Simulation summary

HSE06 run on ferropseudobrookite (iron dititanate), (001)-oriented surface, 15.0 Å slab finished: highest spin moment of any atom = 3.554 Bohr magnetons
LDA+U run on HgMnO3 [R-3] finished: highest spin moment of any atom = 2.835 Bohr magnetons
mBEEF run on Pt6Pd6S23Cl [Cm] finished: highest spin moment of any atom = 0.200 Bohr magnetons
r²SCAN run on K2TlFeO4 [I-4] (remark: not the ground state) finished: highest spin moment of any atom = 3.945 Bohr magnetons
PBEsol+U run on MgCoCrS4 [Imma] finished: highest spin moment of any atom = 3.173 Bohr magnetons
PBEsol run on LiFeW2O8 [C2/c], iron-site nickel (Ni_{Fe}), 1 out of 4 (remark: not the ground state) finished: highest spin moment of any atom = 3.787 Bohr magnetons
PBEsol run on Cs2NaYCl6 (cesium sodium yttrium chloride) [Fm-3m], neutral hydrogen in an interstitial position (H_{i}), 30-atom supercell (remark: doubtful) finished: highest spin moment of any atom = 0.778 Bohr magnetons
EV93 run on Cu2ZrF8 [I422] finished: highest spin moment of any atom = 0.738 Bohr magnetons
r²SCAN0 run on SrCa2As2 [P-3m1], calcium-site bismuth (Bi_{Ca}), 1 out of 12 finished: highest spin moment of any atom = 0.212 Bohr magnetons
r²SCAN+rVV10 run on AgPbBr3 [Pm], neutral Pb vacancy, 35-atom cell finished: highest spin moment of any atom = 0.158 Bohr magnetons
HSE06 run on RbTiSe2 (001) surface [C2/c], 8.3 Å slab finished: highest spin moment of any atom = 0.855 Bohr magnetons
PBEsol run on Gd5V2O12 [C2] finished: highest spin moment of any atom = 6.865 Bohr magnetons
r²SCAN run on CaMnF6 (001) surface [Fm-3m], 8.1 Å slab finished: highest spin moment of any atom = 2.750 Bohr magnetons
r²SCANh run on KOsF6 (potassium hexafluoroosmate(V)) [R-3m] finished: highest spin moment of any atom = 2.336 Bohr magnetons, median of the optical transition energies = 10.54 eV
HISS run on RbGdSe2 [R-3m] finished: highest spin moment of any atom = 7.035 Bohr magnetons
HSE06 run on MgRuPb2O6 [C2/m] finished: highest spin moment of any atom = 1.536 Bohr magnetons
HSE06 run on Mn3N2 (manganese(II) nitride) [P4/mmm] finished: highest spin moment of any atom = 3.836 Bohr magnetons; vs experiment: Mn3N2 (I4/mmm): ordered moment 3.4 μB (for Mn, 11 K, neutron powder diffraction)
r²SCAN run on RbNiInCl6 (11-20) surface [P312], 9.5 Å slab finished: highest spin moment of any atom = 1.624 Bohr magnetons
PBEsol run on Sc2TiVO6 [R3] (remark: not the ground state) finished: highest spin moment of any atom = 1.826 Bohr magnetons
MS-B86bl run on ScMnO3 [P21/c] (remark: not the ground state) finished: highest spin moment of any atom = 3.692 Bohr magnetons; vs experiment: ScMnO3 (hexagonal, P63cm): ordered moment 4 μB (for Mn, 4.2 K, approximate)
r²SCAN run on K2Pd2CoS4 [Fmmm], (110) surface, 10.5 Å film finished: highest spin moment of any atom = 1.826 Bohr magnetons
HSE06 run on MnBiO4, (110) film, about 8 Å thick (on the ordered crystal's own axes) finished: highest spin moment of any atom = 2.356 Bohr magnetons
Hartree-Fock run on wolframite-type NiMoO4 [P2/c] finished: highest spin moment of any atom = 1.875 Bohr magnetons; vs experiment: NiMoO4 (C2/m): ordered moment 1.45 μB (for Ni, 1.5 K, neutron powder diffraction)
BEEF-vdW run on CuAlBr4 (copper(I) tetrabromoaluminate) [P-42c], aluminum-site zinc (Zn_{Al}), 1 out of 4 finished: highest spin moment of any atom = 0.166 Bohr magnetons